Ga4InN5 [R-3m], -0.5% biaxial strain in the (0001) plane by PET-OMat-S (machine-learned potential) => mean atomic volume 10 Å3/atom
hexagonal NbWAl [P-6m2] by PBE => mean atomic volume 17 Å3/atom
CdCl2-type NiCl2 [R-3m], under 3 GPa pressure by LDA => mean atomic volume 17 Å3/atom [measured: NiCl2 (R-3m) at ambient pressure: volume = 20.31 Å³/atom (diffraction)]
trigonal TaMoSe3Te [P3m1], -1% strain applied along the [1-100] axis by rev-vdW-DF2 => mean atomic volume 22 Å3/atom
orthorhombic In2GaP3 [Imm2], -0.8% strain applied along the [010] axis by PBEsol+D3 => mean atomic volume 23 Å3/atom
rhombohedral CaSc2ZrO6 [R32] by PBEsol => mean atomic volume 12 Å3/atom
tetragonal Sn2NbTiO6 [I4mm] by PBEsol => mean atomic volume 13 Å3/atom
monoclinic CoTiNi2Ge4 [Pm] by PET-OMAD-S (machine-learned potential) => mean atomic volume 14 Å3/atom
MgO [Fm-3m] by PBE => mean atomic volume 10 Å3/atom [measured: volume = 9.35 Å³/atom (300 K, diffraction)]
PtS [P42/mmc], +2% biaxial strain in the (001) plane by PBEsol => mean atomic volume 19 Å3/atom [measured: unstrained PtS (P42/mmc): volume = 18.36 Å³/atom (diffraction)]
HfGeTi2O8 [P2], -1.2% biaxial strain in the (001) plane by CHGNet 0.3.0+D3(BJ) (machine-learned potential) => mean atomic volume 12 Å3/atom
rhombohedral TiSi6C7 [R3m], -1.5% strain applied along the [0001] axis by PBEsol => mean atomic volume 11 Å3/atom
monoclinic SnMoS4 [P21/m], (001) biaxial strain, ε = -0.5% by PBE+D3(BJ) => mean atomic volume 20 Å3/atom
Nb2CAs MAX phase, (0001) biaxial strain, ε = +2.4% by PET-OMat-S (machine-learned potential) => mean atomic volume 15 Å3/atom
KBiTi2O6 [Fm-3m] by MACE-MPA-0 (machine-learned potential) => mean atomic volume 12 Å3/atom
monoclinic TaNbNi2Al4 [Cm] by PBEsol => mean atomic volume 14 Å3/atom
FeSi-type RuSi [P213], at 4.5 GPa by PBEsol => mean atomic volume 13 Å3/atom
orthorhombic ZnSO4 [Pnma], -0.8% strain applied along the [010] axis by PBEsol (remark: doubtful: the cell may not be fully relaxed) => mean atomic volume 11 Å3/atom [measured: unstrained ZnSO4 (Pnma): volume = 11.55 Å³/atom (diffraction)]
GeBiAsTe4 [I-4m2] by AM05 => mean atomic volume 30 Å3/atom
cubic PbTiO3 [Pm-3m], started as Pm-3m by PBE => mean atomic volume 13 Å3/atom [measured: PbTiO3 (P4mm): volume = 12.63 Å³/atom (diffraction)]
orthorhombic MgGeO2 [Cmc21], +0.75% strain applied along the [010] axis by rev-vdW-DF2 => mean atomic volume 12 Å3/atom
cubic Ga3SbN4 [P-43m] by PET-MAD-S 1.6 (machine-learned potential) => mean atomic volume 13 Å3/atom
orthorhombic CuInSSe [Pmm2] by PET-MAD-S 1.6 (machine-learned potential) => mean atomic volume 23 Å3/atom
orthorhombic TiGe2 [Immm] by optB88-vdW => mean atomic volume 17 Å3/atom [measured: TiGe2 (Fddd): volume = 15.97 Å³/atom (diffraction)]